[HSE06] InGa3P3As (space group Pm): volume per atom = 22.2 Å³/atom
[r2SCAN] CsRbAu2S4 (space group P4/m, #83): volume per atom = 28.2 Å³/atom
[PBEsol] La4InSnGe4 (space group P4/m, #83): volume per atom = 25.4 Å³/atom
[PBEsol] Ca2Ir2Al3 (space group C2/m, #12): volume per atom = 19.5 Å³/atom
[r2SCAN] PtCo2Cu3 (space group Pm, #6): volume per atom = 12.2 Å³/atom
[SevenNet-0 (machine-learned potential)] Cs2MnCl6 (space group Fm-3m, #225): volume per atom = 31.8 Å³/atom
[r2SCAN] In4Sn2GaBi (space group P-4m2, #115): volume per atom = 26.6 Å³/atom
[r2SCAN] Ta3V (space group Fm-3m): volume per atom = 17.0 Å³/atom
[PET-OMat-S (machine-learned potential)] YLu3Cu4C4 (space group I-42m): volume per atom = 15.3 Å³/atom
[PET-MAD-S 1.6 (machine-learned potential)] CaYAgS3 (space group P21/m, #11): volume per atom = 22.2 Å³/atom
[spline MEAM (force field)] β-W: volume per atom = 15.9 Å³/atom [experiment: volume = 16.42 Å³/atom (diffraction)]
[rev-vdW-DF2] CaAgTeCl (space group C2/m, #12): volume per atom = 26.3 Å³/atom
[r2SCAN+D3(BJ)] Sc2HfPd3Ge3 (space group Amm2, #38): volume per atom = 16.7 Å³/atom
[PBEsol] Mg3AuZn2 (space group P4/mmm, #123): volume per atom = 17.3 Å³/atom
[PBEsol] Ba3Au4In2 (space group C2/m, #12): volume per atom = 27.9 Å³/atom
[PBEsol] V2O5 (space group P-1) (remark: doubtful: it relaxed to a cell whose proportions differ from the given one's by over 8%): volume per atom = 12.7 Å³/atom [experiment: V2O5 (Pmmn): volume = 12.65 Å³/atom (diffraction)]
[PBEsol] Ta5Nb2 (space group I4/mmm, #139): volume per atom = 17.6 Å³/atom
[PBEsol] Ta4Co3Ru5Al4 (space group P-43m): volume per atom = 13.8 Å³/atom
[r2SCAN+SOC] Ag2GaAl6 (space group C2/m, #12): volume per atom = 16.5 Å³/atom
[MS-B86bl] TmFe2Si2 (space group I4/mmm) (remark: doubtful): volume per atom = 14.7 Å³/atom
[PBEsol] ScPt4Al3 (space group R-3m, #166): volume per atom = 15.4 Å³/atom
[PBEsol] V7W2Mo2 (space group C2/m, #12): volume per atom = 13.8 Å³/atom
[r2SCAN] Ti3Pt4Si4 (space group Immm): volume per atom = 15.1 Å³/atom
[r2SCAN] Nb2Ru6B (space group Fm-3m, #225): volume per atom = 13.7 Å³/atom